Calculated properties

crystal & space group & case & method & remark & result & measured \\
\hline
orthorhombic Co$_3$P$_2$O$_8$ & Cmce, #64 & - & DFT-PBEsol & - & net moment 0.69 μB per atom & - \\
rhombohedral Co$_4$Sb$_4$SeS$_3$ & R3, #146 & - & DFT-PBEsol & - & volume 16.3 Å³ per atom & - \\
rhombohedral Sn$_3$Zn$_2$SeTe$_4$ & R3m, #160 & - & PET-OMat-S (machine-learned potential) & - & lowest optical phonon at the zone centre (negative if imaginary) -34.21 cm⁻¹ & - \\
orthorhombic carbon disulfide (CS$_2$) & Pbcn, #60 & at 2 GPa & HSE06+BSE & - & binding energy of the lowest direct exciton 1.557 eV & - \\
monoclinic Ge$_2$Mg$_2$S$_3$Te & Cm, #8 & - & DFT-HSE06 & - & calculated band gap 1.19 eV & - \\
tetragonal Co$_7$Ga & I4/mmm, #139 & - & DFT-r2SCAN & - & net moment 1.54 μB per atom & - \\
cubic Zr$_4$Ir$_7$Ge$_6$ & Im$\bar{3}$m, #229 & - & PET-OMat-S (machine-learned potential) & - & energy of formation -0.76 eV per atom & - \\
Hg2Ge2PAs3 & C2 & +0.5% biaxial strain in the (001) plane & DFT-r2SCAN & - & lattice constant a 8.415 Å; lattice constant b 11.31 Å; lattice constant c 8.344 Å; density 6.708 g/cm³; mean distance to the nearest neighbour 2.458 Å; shortest distance from As to its first shell of neighbours 2.441 Å & - \\
trigonal CdAl$_2$GeO$_6$ & P$\bar{3}$m1, #164 & - & HSE06+D3(BJ) & - & calculated smallest direct gap 0.405 eV & - \\
monoclinic Sn$_3$GeO$_4$ & P2/c, #13 & - & DFT-HSE06 & - & calculated band gap 0.00 eV & - \\
tetragonal HfZrCN & P4mm, #99 & - & PET-OMat-S (machine-learned potential) & - & energy of formation -1.43 eV per atom & - \\
Ta5WCo6 & Immm & - & DFT-r2SCAN & doubtful: a missing or small moment may come from starting with too little spin, or none & density of states within about 0.4 eV of the Fermi level 0.903 states/eV per atom; shear modulus (Hill average) 54.85 GPa; Young's modulus (Hill average) 153.3 GPa & - \\
monoclinic nickel gallium sulfide (NiGa$_2$S$_4$) & C2/m, #12 & -4.5% biaxial strain in the (001) plane & rev-vdW-DF2 & - & longest distance from Ga to its first shell of neighbours 2.299 Å; strain normal to the (001) plane 2.589 % & - \\
rhombohedral TaNbS$_4$ & R3m, #160 & - & rVV10 & - & energy of formation -1.15 eV per atom & - \\
hexagonal Cd$_2$WVN$_4$ & P$\bar{6}$m2, #187 & - & DFT-PBEsol & - & density of states within about 0.2 eV of the Fermi level 0.319 states/eV per atom; spin polarisation near the Fermi level -50.68 %; largest spin moment on one atom 0.400 μB & - \\
C7H4BrNS & P21, monoclinic & - & rVV10 & - & mean electron mass 2.24 electron masses & - \\
tetragonal Al$_4$GaN$_4$As & I$\bar{4}$m2, #119 & +3% uniaxial strain along [001] & DFT-r2SCAN & - & density of states within about 0.2 eV of the Fermi level 0.106 states/eV per atom; energy relative to the unstrained cell 4.892 meV/atom; uniaxial stress, positive in tension 4.219 GPa & - \\
tetragonal NpSbSe & P4/nmm, #129 & - & PET-OMat-S (machine-learned potential) & - & bulk modulus 58 GPa & - \\
C11H12FIN4O3 & P1 & at 0.5 GPa & DFT (LDA) & - & calculated band gap 2.79 eV & - \\
rhombohedral Ga$_2$Al$_2$BSb$_5$ & R3m, #160 & - & DFT-r2SCAN & - & density of states within about 0.2 eV of the Fermi level 0.030 states/eV per atom & - \\
Hf3VCo2Ge3 & Amm2 & - & SevenNet-0 (machine-learned potential) & - & lowest optical phonon at the zone centre (negative if imaginary) 79.35 cm⁻¹ & - \\
monoclinic C$_7$H$_4$Br$_2$S & P2$_1$/m, #11 & - & rVV10 & doubtful & hole mass (harmonic mean over directions) 3.191 m_e & - \\
delafossite PdCoO$_2$ & R$\bar{3}$m, #166 & +4.5% shear strain between [1-100] and [0001] & r²SCAN+rVV10 & - & calculated band gap 0.00 eV & unstrained PdCoO2 (R-3m): band gap 0 eV (a metal, no gap) \\
triclinic C$_4$H$_5$N$_3$O$_2$ & P1, #1 & at 3 GPa & HSE06+D3(BJ) & without LO-TO splitting & top optical phonon 3286 cm⁻¹ & - \\
Na2CuSbS4 & Fmm2 & - & PET-OMat-S (machine-learned potential) & - & volume 25.0 Å³ per atom & - \\
ZnAs2Te & R3m & - & rev-vdW-DF2 & - & volume 25.4 Å³ per atom & - \\
PoBiBr & P3m1 & +2% uniaxial strain along [11-20] & r²SCAN+rVV10 & - & volume 36.0 Å³ per atom & - \\
triclinic C$_{14}$H$_{16}$N$_2$Te$_6$ & P$\bar{1}$, #2 & at 4 GPa & HSE06+D3(BJ) & - & mean electron mass 1.50 electron masses & - \\
HfSnPtTe6 & Cm & - & sX-LDA & - & calculated smallest direct gap 0.599 eV & - \\
trigonal praseodymium oxysulfide (Pr$_2$O$_2$S) & P$\bar{3}$m1, #164 & +1% biaxial strain in the (11-20) plane & DFT-PBEsol & - & volume 17.7 Å³ per atom & - \\
monoclinic nickel tungstate (NiWO$_4$) & P2/c, #13 & spins parallel & DFT-PBEsol & - & net moment 0.33 μB per atom & - \\
trigonal CdMg$_7$S$_5$Se$_3$ & P3m1, #156 & - & SevenNet-0 (machine-learned potential) & - & volume 24.9 Å³ per atom & - \\